Simulation summary

Bi$_{2}$SnS$_{4}$ in Pnma by DFT-r2SCAN -> density 5.98 g cm⁻³, E$_{compound}$ − E$_{competing}$ phases 28 meV atom⁻¹, cohesive energy of the solid 3.20 eV/atom
Al2SeS2 in R3m by HSE06+D3 -> computed bandgap energy 1.85 eV
ZrSnO$_{4}$ in P2/c by DFT-r2SCAN -> bulk elastic modulus 183 GPa
cubic GaN, temperature: 400 by DFT-r2SCAN -> c-axis κ$_{lat}$ at 400 K from first-principles Boltzmann transport (r²SCAN) 162.37 W/(m·K)
Be$_{3}$Sn$_{2}$P$_{4}$Se in I$\bar{4}$m2 by DD-r2SCANH with spin-orbit coupling -> DD-r2SCANH minimum direct gap minus fundamental gap 0.29 eV
Si$_{3}$As$_{2}$S$_{3}$ in Imm2, temperature: 300, carriers: holes, doping: 19 by DFT-r2SCAN -> AMSET hole mobility along the second-best axis at room temperature 76 cm²/Vs, fraction of hole scattering due to polar phonons in the pure crystal at room temperature 86 %, Fröhlich scattering rate for holes in the pristine material at room temperature 23.4 per ps, μ$_{h}$ (p = 10¹⁹ cm⁻³, 300 K, AMSET) 105 cm²/Vs, hole conductivity σ$_{p}$ from AMSET (10¹⁹ holes/cm³, 300 K) 169 S/cm, (S²σ)_max for hole doping along the highest-PF axis (AMSET, T = 300 K) 27.4 μW/(cm K²)
NaLa$_{2}$FeO$_{6}$ in P2$_{1}$/c by r2SCAN+U with independent particles and r2SCAN+U's gap, at long wavelengths -> long-wavelength birefringence in the independent-particle approximation 0.042, index of refraction n(λ → ∞) at the independent-particle level 2.54
BiMnTiO$_{5}$ in Pbam by r2SCAN+U -> formation energy from the elements -2.30 eV/atom
Li$_{2}$Ag$_{4}$PbBr$_{8}$ in C2/m by r2SCAN+rVV10 -> density 5.76 g cm⁻³, E$_{compound}$ − E$_{competing}$ phases 35 meV atom⁻¹, cohesive energy of the solid 2.93 eV/atom
ZrMo$_{6}$S$_{8}$ in P$\bar{1}$ by DFT-r2SCAN -> magnetization M 0.00 μ_B/atom
PdAs$_{2}$Te$_{2}$ in R$\bar{3}$m by rev-vdW-DF2 -> formation energy from the elements -0.17 eV/atom
Y4Rh3 in R-3m by DFT-r2SCAN -> density 7.01 g cm⁻³, cohesive energy of the solid 5.47 eV/atom, N(E$_{F}$) 0.463 per eV per atom
TaOCl$_{3}$ in P6$_{3}$/m by r2SCAN+rVV10 -> density 3.77 g cm⁻³, E$_{compound}$ − E$_{competing}$ phases 65 meV atom⁻¹, cohesive energy of the solid 5.04 eV/atom
Bi$_{3}$NbO$_{7}$ in P2$_{1}$ by DFT-HSE06 -> computed bandgap energy 3.49 eV
KY$_{2}$S$_{3}$ in P$\bar{3}$m1 by DFT-r2SCAN -> formation energy from the elements -2.20 eV/atom
Mg$_{4}$Nb$_{2}$WO$_{12}$ in R$\bar{3}$, (10$\bar{1}$7) surface by DFT-r2SCAN -> surface energy σ 1.02 J m-2
PbCO$_{3}$ in P3$_{2}$21 by rev-vdW-DF2 -> mean atomic volume 14.3 Å³ per atom; vs expt.: PbCO3 (Pnma): volume 13.50 Å³/atom (diffraction)
NiW$_{2}$O$_{6}$ in P4$_{2}$/mnm by r2SCAN+U -> magnetization M 0.00 μ_B/atom
Na$_{16}$Tl$_{4}$GeTe$_{12}$ in I23 by DFT-HSE06 -> computed minimum direct energy gap 1.17 eV, density 4.54 g cm⁻³, E$_{compound}$ − E$_{competing}$ phases 88 meV atom⁻¹
SnSbTe$_{3}$ in R$\bar{3}$ by DFT-HSE06 -> formation energy from the elements -0.12 eV/atom
ScLaN2 in R-3m, rhombohedral by DFT-HSE06 -> formation energy from the elements -1.52 eV/atom
α-RuP4 in P21/c by DFT-r2SCAN -> magnetization M 0.00 μ_B/atom
CsHgSb in C2/m by r2SCAN+rVV10 -> formation energy from the elements -0.38 eV/atom
BaAl4Se7 in Pc, (001) surface by DFT-r2SCAN (remark: perhaps lowered by a distortion) -> surface energy σ 0.39 J m-2